Computed values

[DFT (PBE)] Mg3In2Te6 in C2: volume = 36 Å³ per atom
[r2SCAN+rVV10] MnGa2 in I4/mmm: volume = 15 Å³ per atom
[r2SCAN+rVV10] CaAl2S4 in I-4: volume = 22 Å³ per atom
[r2SCAN meta-GGA] CaEuAs in I4/mmm: volume = 28 Å³ per atom
[r2SCAN meta-GGA] CsRhAuAs in P4/nmm: volume = 27 Å³ per atom
[r2SCAN meta-GGA] SmPd6In in P4/mmm: volume = 17 Å³ per atom
[r2SCAN+D4] LuAgOSe in Pcca: volume = 18 Å³ per atom
[DFT (PBEsol)] NbSCl in R3m: volume = 20 Å³ per atom
[DFT (PBEsol)] Lu6Co6Ni16Al in Fm-3m: volume = 13 Å³ per atom
[rev-vdW-DF2] rhombohedral yttrium oxychloride: volume = 19 Å³ per atom; vs measured: YOCl (P4/nmm): volume = 16.75 Å³/atom (diffraction)
[r2SCAN+rVV10] UOF2 in P63/mmc: volume = 12 Å³ per atom
[r2SCAN meta-GGA] α-MnSe in Fm-3m: volume = 20 Å³ per atom; vs measured: volume = 20.66 Å³/atom (diffraction)